Simulation summary

Task: estimate the PBEsol result for zinc blende boron arsenide ((001) in-plane biaxial strain of +3%, no out-of-plane cell relaxation).
Answer: calculated Eg^dir 2.872 eV
Experiment gives unstrained BAs (F-43m) a smallest direct gap of 4.12 eV (298 K, ellipsometry).

Q: What does PBE give for nickel nitride (P6322, #182)?
A: The E_form is 0.0 eV/atom.

Q: What does r2SCAN give for Ag2CuSn (I-4m2, #119)?
A: The incompressibility is 96 GPa.

Task: estimate the PBEsol result for Ti3NbC4 (Pm-3m, #221).
Answer: S-wave velocity of the polycrystalline material 5.927 km/s and Debye temperature from elastic constants 899.4 K

Task: estimate the r2SCAN result for TaRhAl2 (P4/mmm).
Answer: volume per atom 15 Å³/atom

Task: estimate the PBEsol result for hcp zinc (+4.5% isotropic strain within the (11-20) plane).
Answer: density of states within about 0.2 eV of the Fermi energy 0.236 states/eV per atom, average Fermi velocity 12.93 10⁵ m/s, direction-averaged Drude plasma frequency 9.049 eV, direction-averaged ρλ 8.899 10⁻¹⁶ Ω m² and avg. in-plane stress (+ = tension) 6.636 GPa
Experimentally, unstrained Zn (P63/mmc) has a plasma energy of 10 eV.

Q: What does PBEsol give for zinc blende ZnS (under uniaxial strain of -1% in the [110] direction)?
A: The incompressibility is 81 GPa.
Experimentally, unstrained ZnS (sphalerite, F-43m) has a bulk modulus of 77.1 GPa (298 K, adiabatic).

Task: estimate the MACE-MPA-0 (machine-learned potential) result for Ru3Ag (P4/mmm, #123).
Answer: VRH shear modulus G 88.08 GPa, E_Hill 226.9 GPa, C11 369.5 GPa, C12 80.77 GPa, C13 125.4 GPa and C33 225.9 GPa

Q: What does PBEsol give for TiRhNiAl (P4mm)?
A: The incompressibility is 188 GPa.

Q: What does r2SCAN give for cubic rhenium trioxide (Pm-3m, #221) (remark: doubtful)?
A: The density of states within about 0.2 eV of the Fermi energy is 0.212 states/eV per atom.

Q: What does PBEsol give for zinc-blende BeSe (F-43m) (at 5 GPa) (remark: without LO-TO splitting)?
A: The highest-frequency Γ mode without LO–TO splitting is 551 cm^-1.
When BeSe (F-43m) is measured, the highest zone-centre phonon is 501 cm⁻¹ (film, Raman scattering).

Q: What does optB86b-vdW give for hcp osmium (-0.8% isotropic strain within the (0001) plane)?
A: The calculated energy band gap is 0.0 eV.
In the lab, unstrained Os (P63/mmc) shows a band gap of 0 eV (a metal, no gap).

Q: What does HSE06@PBE give for CaZn2P2 (P-3m1, #164) (10 GPa)?
A: The calculated energy band gap is 1.4 eV.

Q: What does PW91 give for δ-AuSn (-0.8% isotropic strain within the (11-20) plane)?
A: The calculated energy band gap is 0.0 eV.
When unstrained AuSn (B8_1, P63/mmc) is measured, the band gap is 0 eV (a metal, no gap).

Task: estimate the r2SCAN result for Ti2CAs (R-3m, #166).
Answer: incompressibility 177 GPa

Task: estimate the PBEsol result for NaAg2Sb (Fm-3m, #225).
Answer: density of states within about 0.2 eV of the Fermi energy 0.139 states/eV per atom, C11 61.03 GPa, C12 61.76 GPa and C44 39.98 GPa

Task: estimate the vdW-DF-C09 result for Nb2MoB6 (R-3m, #166).
Answer: E_form -0.7 eV/atom

Task: estimate the PBE result for TiSiC2 (R3m, #160).
Answer: E_form -0.1 eV/atom

Task: estimate the HSE06@PBE result for SrSe (Fm-3m) (on the lattice of CaSe).
Answer: calculated Eg^dir 3.297 eV
Measurements on unstrained SrSe (NaCl type, Fm-3m) find a smallest direct gap of 4.47 eV (single crystal, 2 K, direct gap at X point).

Q: What does PET-MAD-S 1.6 (machine-learned potential) give for MgZn2O3 (I-4m2) (+4.5% uniaxial strain along [001])?
A: The strain energy per atom is 4.463 meV/atom and the uniaxial stress (+ tensile, − compressive) is 2.983 GPa.

Task: estimate the HSE06@PBE result for B3 beryllium telluride (+2.25% isotropic strain within the (001) plane).
Answer: calculated energy band gap 2.3 eV
When unstrained BeTe (F-43m) is measured, the band gap is 2.8 eV.

Q: What does r2SCAN give for Zr3WN4 (Pm-3m, #221)?
A: The E_form is -1.4 eV/atom.

Q: What does PBEsol give for ordered Mg0.5Cd0.5S (P-4m2, #115)?
A: The frequency of the lowest Γ-point optical mode (negative values denote imaginary frequencies) is 80.95 cm^-1, the orientation-averaged phonon thermal conductivity at room temperature is 10.92 W m-1 K-1, the lattice thermal conductivity perpendicular to the c axis at room temperature is 12.01 W m-1 K-1, the phonon thermal conductivity along the c-axis at room temperature is 8.743 W m-1 K-1 and the directionally averaged lattice thermal conductivity at room temperature without isotope scattering is 11.24 W m-1 K-1.

Task: estimate the PBEsol result for B2 IrAl.
Answer: a 2.991 angstrom, ρ_calc 13.61 g/cm3, mean nearest-neighbor separation 2.590 angstrom and average distance between Ir and its 8 nearest neighbours 2.590 angstrom
Experiment gives it a = 2.985 Å (B2) and a density of 13.709 g/cm³ (X-ray).